Simulation summary

Co4ZnSi3 (R3) by DFT (r2SCAN) => mass density 7.28 g cm⁻³, formation energy with respect to competing phases 33 meV per atom, electronic DOS g(E_F) 0.21 per eV per atom
LiPrS2 (R-3m) by DFT (r2SCAN) => r2SCAN-calculated ε_inf 5.53
MgZn3S4 (P-43m) by hybrid DFT (HSE06) => total magnetic moment per atom 0.00 Bohr magnetons per atom
Ag5Se3 (P-1) by DFT (r2SCAN) => bulk modulus B_0 53 GPa
LiCa3OsO6 (R-3c) by hybrid DFT (HSE06) => calculated band gap 2.71 eV
MoGe (P213) by DFT (r2SCAN) (remark: the crystal is unstable) => negative of the reaction energy (−ΔE_r) with solid S 1.53 eV per S atom
Ho2Ta2C3 (C2/m) by DFT (r2SCAN) => atomic volume 15.3 Å3/atom
Sc2TiN3 (C2/m) by DFT (r2SCAN) => mass density 4.69 g cm⁻³, formation energy with respect to competing phases 4 meV per atom, atomisation energy per atom 6.62 eV per atom, electronic DOS g(E_F) 0.24 per eV per atom
TiSb12O20 (I23), (3 0 1) slab by DFT (r2SCAN) (remark: perhaps lowered by a distortion) => specific surface energy 0.32 J/m^2
LaCu4Ga (Cmmm) by DFT (r2SCAN) => mass density 7.95 g cm⁻³, formation energy with respect to competing phases 8 meV per atom, atomisation energy per atom 4.00 eV per atom, electronic DOS g(E_F) 0.48 per eV per atom
wadeite-type K2Si4O9 by DFT (r2SCAN) => atomic volume 12.0 Å3/atom [experiment: volume 12.00 Å³/atom (diffraction)]
SbSeBr (Pnma) by r2SCAN+rVV10 => calculated band gap 1.53 eV [experiment: band gap 1.84 eV (SbSI type)]
LiCaPO4 (P61) by diffusion Monte Carlo on cohesion (with LDA's fixed nodes) => DMC cohesive energy 5.51 eV per atom
FeSn2 (I4/mcm) by r2SCAN+DMFT at 600 K with a fixed double counting, paramagnetic => PM-state E_gap (DMFT) 0.0 eV, largest unscreened (instantaneous) local moment along one axis within DMFT 2.16 Bohr magnetons, local magnetic moment at long times in dynamical mean-field theory 1.46 Bohr magnetons
A-site-ordered perovskite NdCu3Fe4O12 by r2SCAN+U => G-modulus 103 GPa, elastic modulus 266 GPa
ScPd2B (P6222) by DFT (r2SCAN) => mass density 7.50 g cm⁻³, formation energy with respect to competing phases 151 meV per atom, atomisation energy per atom 5.27 eV per atom, electronic DOS g(E_F) 0.19 per eV per atom
Ag2ZrTeO6 (C2/m) by r2SCAN+rVV10 => E_form -1.65 eV per atom
Ho2PdO4 (Cmce), (3 1 1) slab by r2SCAN+rVV10 (remark: 4f levels left out) => E_vac − E_VBM 5.40 eV
HfTaC2 (R-3m) by DFT (r2SCAN) => calculated band gap 0.00 eV
SiTe (R3m) by r2SCAN+rVV10 => bulk modulus B_0 42 GPa
chalcopyrite ZnGeSb2 by HSE06+D3 => calculated band gap 0.75 eV
CaMg2P2 (P-3m1) by AFQMC on cohesion (against r2SCAN) => cohesive energy correction ΔE_coh from AFQMC -0.06 eV per atom
Ni3B (Pnma), (2 0 1) slab, spin-paired calculation by DFT (r2SCAN) => specific surface energy 2.58 J/m^2
FeBe (P4/mmm) by DFT (r2SCAN) => mass density 5.62 g cm⁻³, formation energy with respect to competing phases 78 meV per atom, atomisation energy per atom 4.33 eV per atom, electronic DOS g(E_F) 0.40 per eV per atom